- Pt10InGa5 in P2/m, no. 10: PET-OMat-S (machine-learned potential) modulus of rigidity (Hill average) 49.35 GPa, Young's modulus (Voigt–Reuss–Hill average) 134.9 GPa, maximum zone-centre phonon frequency ω_max of the modelled cell 227.0 cm-1, E_mix (ref. Pt5Ga3 and Pt5In3, both Pbam) 15.93 meV per atom, VRH Poisson's ratio 0.367, longitudinal wave velocity of the polycrystalline aggregate 3.846 km/s
- FeBiO4 in I4_1md, no. 109, neutral missing Bi atom, simulation box of 36 atoms: HSE (remark: doubtful: the cells may be in different spin or electronic states, so their differences needn't come from the stated change) D(E) averaged from about 0.4 eV below to about 0.4 eV above EF 0.034 states/eV per atom, spin polarization near the Fermi level -48.77 %, net μ_spin per cell 21 μ_B, largest local spin magnetic moment μ_spin 3.552 μ_B
- hexagonal tungsten silicide in P6_222, no. 180, Be replacing Si, site fraction 1/18: r²SCAN lattice parameter along the a axis 4.601 Å, length of lattice vector c 6.503 Å, ⟨dNN⟩ (dopant site, 10-fold coordination) 2.575 Å, relative change in volume per atom -0.694 %
- Mg3Zn5S5Se3 in Pm, no. 6, P replacing Se (site 3 of 3), site fraction 1/6: HSE (remark: doubtful: it includes the strain energy of another functional's geometry) substitution energy 2.75 eV
- Sc2NbPt9 in P4/mmm, Er substituting for Sc, 1 in 4: r²SCAN spin polarization near the Fermi level -4.63 %, net μ_spin per cell 2.977 μ_B, largest local spin magnetic moment μ_spin 2.932 μ_B
- Sn3GeO5 in P2_1, no. 4, neutral missing Sn atom (site 3 of 3), simulation box of 36 atoms: HSE mean outward relaxation of the nearest neighbours around the defect 0.287 Å, greatest distance moved by any host atom 1.025 Å
- LiZnCl3, sheet: GGA-PBEsol E_vac − E_CBM 3.11 eV
- plumbous chloride in Fm-3m, no. 225: HSE computed largest eigenvalue gap in the neighborhood of the Fermi level 4.363 eV, computed occupied-unoccupied gap 4.363 eV [measured: PbCl2 (Pnma): band gap = 4.86 eV (probably a direct gap, at an unstated temperature, from optical spectra, on microcrystals embedded in NaCl)]
- CoNi2B in P1: r²SCAN (remark: doubtful: the cells may differ in a second way, such as a distortion that only some of them made, so their differences needn't come from the stated change) mean NN distance 2.089 Å, average distance from Ni to its 2 nearest neighbors 2.108 Å, average distance from Co to its 2 nearest neighbors 2.146 Å
- MgAg2SnTe2Se2 in Fmm2: HSE mass density 5.253 g/cc, mean NN distance 2.650 Å, lattice parameter along the a axis 8.627 Å, b 8.888 Å, length of lattice vector c 12.73 Å, average distance from Te to its 4 nearest neighbors 2.785 Å
- Ti2Cr2N3 in Fmmm, no. 69: GGA-PBEsol D(E) averaged from about 0.4 eV below to about 0.4 eV above EF 0.643 states/eV per atom
- SnHgS2 in R-3m: rMS-RPBEl electron effective mass 0.29 m_e
- Sc4AuGa3(110) surface in P4/mmm, no. 123, thickness t = 7.1 Å: SevenNet-l3i5 (machine-learned potential) surface energy σ 0.88 J/m²
- Co4Pt5Ni4 in P-1, no. 2, Ga replacing Co, site fraction 1/8: GGA-PBEsol D(E) averaged from about 0.4 eV below to about 0.4 eV above EF 1.177 states/eV per atom, spin polarization near the Fermi level -52.72 %, net μ_spin per cell 20.61 μ_B, largest local spin magnetic moment μ_spin 1.871 μ_B
- Pb6Cd2SeTe7 in Pm, no. 6, neutral Cd antisite on the Pb site (site 6 of 6), simulation box of 32 atoms: GGA-PBEsol computed largest eigenvalue gap in the neighborhood of the Fermi level 0.450 eV, computed occupied-unoccupied gap 0.450 eV
- In2GaSb3 in P3m1, no. 156: r²SCAN lattice parameter along the a axis 4.524 Å, length of lattice vector c 22.43 Å
- Sc2Pd3Al in P-3m1, (10-10) surface, 7.8 Å film: HSEsol computed VBM–CBM gap 0.00 eV
- Sr2Sn2SeS3 in Cm: MN15 (remark: doubtful: it includes the strain energy of another functional's geometry) E_mix (ref. SrSnS2 and SrSnSe2, both Cm) -9.676 meV per atom
- Pt9CuSn2 in P4/mmm, no. 123, Au replacing Pt (site 4 of 4), site fraction 1/18: HSEsol D(E) averaged from about 0.4 eV below to about 0.4 eV above EF 0.496 states/eV per atom
- Ti5Rh3 in P4/mmm, Ta substituting for Ti (site 1 of 3), 1 in 20: HSE D(E) averaged from about 0.4 eV below to about 0.4 eV above EF 0.508 states/eV per atom
- Sr4P2ClBr in P2/m, no. 10, neutral missing P atom (site 2 of 2), simulation box of 32 atoms: DD-RSH-CAM (remark: doubtful) net μ_spin per cell 0.500 μ_B, largest local spin magnetic moment μ_spin 0.016 μ_B
- Ti2InAl in P4/mmm, no. 123: r²SCAN lattice parameter along the a axis 2.895 Å, length of lattice vector c 8.352 Å
- IrO2 in Pa-3, P substituting for O, 1 in 16: GGA-PBEsol D(E) averaged from about 0.4 eV below to about 0.4 eV above EF 0.581 states/eV per atom
- Cu2HgSnTe4 in I-42m, Li substituting for Cu, 25% Li: r²SCAN lattice parameter along the a axis 6.316 Å, length of lattice vector c 12.38 Å, ⟨dNN⟩ (dopant site, 4-fold coordination) 2.705 Å, relative change in volume per atom 1.917 %
- InGa6As7 in R3, no. 146, Sb replacing As (site 2 of 3), site fraction 1/14: GGA-PBEsol substitution energy 0.58 eV
- barium cobaltate(100) surface in Cmcm, no. 63, thickness t = 5.7 Å: HSE (remark: doubtful: it includes the strain energy of another functional's geometry) surface energy σ 0.60 J/m²
- Ru2Si in Pnma, (010) surface, 4.0 Å film: GGA-PBEsol surface energy σ 2.57 J/m²
- CuAu-ordered CuInS2 in P-4m2, Cr substituting for In, 1 in 8: r2SCAN+rVV10 net μ_spin per cell 3 μ_B, largest local spin magnetic moment μ_spin 3.059 μ_B
- TaNbW2 in P4/mmm, no. 123, Zr replacing Nb, site fraction 1/8: r2SCAN+SOC D(E) averaged from about 0.4 eV below to about 0.4 eV above EF 0.798 states/eV per atom
- Mg3Rh3Ge in R-3m, neutral Ge vacancy, 28-atom cell: LDA (VWN) D(E) averaged from about 0.4 eV below to about 0.4 eV above EF 0.305 states/eV per atom
- Zr2Ti3RuN6 in C2/m, no. 12: r2SCAN+D3(BJ) volume 10.3 Å^3/atom
- CdHg3ZnTe5(100) surface in Imm2, no. 44, thickness t = 6.8 Å: PET-OMAD-S+D3(BJ) (machine-learned potential) surface energy σ 0.45 J/m²